DFT results

r2SCAN run on bcc iron (space group #229) finished: volume = 11.8 Å³/atom [experiment: volume = 11.73 Å³/atom (diffraction)]
PBEsol run on trigonal In3NPSb (space group #156) finished: volume = 24.4 Å³/atom